DFT results

At the PBEsol level, strontium hafnate (R-3) (-1% (0001) biaxial strain) (remark: without LO-TO splitting) shows a highest zone-center phonon frequency of 666 cm⁻¹.
As measured, unstrained CsBrF6 (R-3) has a highest zone-centre phonon of 562 cm⁻¹ (powder, Raman). According to SG4, CsBrF6 (R-3m) (+2.25% biaxial strain in the (11-20) plane, other dimensions held) (remark: without LO-TO splitting) has a highest zone-center phonon frequency of 549 cm⁻¹.
According to PBEsol, Ta5ZrCN2 (P3m1) (remark: without LO-TO splitting) has a highest zone-center phonon frequency of 659 cm⁻¹.
According to HSE06+D3(BJ), ScInS3 (Cmc21) (remark: without LO-TO splitting) has a highest zone-center phonon frequency of 389 cm⁻¹.
According to PBEsol, SbGaN2 (R3m) (remark: without LO-TO splitting) has a highest zone-center phonon frequency of 648 cm⁻¹.
According to vdW-DF3-opt1, MgCaTe2 (P4/mmm) (remark: without LO-TO splitting) has a highest zone-center phonon frequency of 203 cm⁻¹.
According to r2SCAN, Rh2Cu3 (R-3m) (+1.5% biaxial strain in the (0001) plane) (remark: without LO-TO splitting) has a highest zone-center phonon frequency of 254 cm⁻¹.
According to r2SCAN, Ba4P2O (Cmce) (+1% biaxial strain in the (001) plane) (remark: without LO-TO splitting) has a highest zone-center phonon frequency of 385 cm⁻¹.
According to PBEsol, Cd6ZnTe7 (R3m) (remark: without LO-TO splitting) has a highest zone-center phonon frequency of 183 cm⁻¹.
According to HSE06, Ba2Cd2As2O (I4/mmm) (remark: without LO-TO splitting) has a highest zone-center phonon frequency of 309 cm⁻¹.
At the PBEsol level, Ba2Au3Si (Pmm2) (remark: without LO-TO splitting) shows a highest zone-center phonon frequency of 318 cm⁻¹.
According to PBEsol, Ca2Rh3Pd (R-3m) (remark: without LO-TO splitting) has a highest zone-center phonon frequency of 270 cm⁻¹.
At the PET-OMat-S (machine-learned potential) level, NiY2GeO6 (R-3) (remark: without LO-TO splitting) shows a highest zone-center phonon frequency of 676 cm⁻¹.
At the HSE06 level, Ti3Ni (P4/mmm) (remark: without LO-TO splitting) shows a highest zone-center phonon frequency of 276 cm⁻¹.
When unstrained CuGaSe2 (I-42d) is measured, the highest zone-centre phonon is 257 cm⁻¹ (polarised infrared reflectivity). According to PBEsol, chalcopyrite copper gallium selenide (I-42d) (uniaxial [100] strain of +1.6%, laterally clamped) (remark: without LO-TO splitting) has a highest zone-center phonon frequency of 237 cm⁻¹.
At the PBEsol level, KCdSb (P63/mmc) (remark: without LO-TO splitting) shows a highest zone-center phonon frequency of 170 cm⁻¹.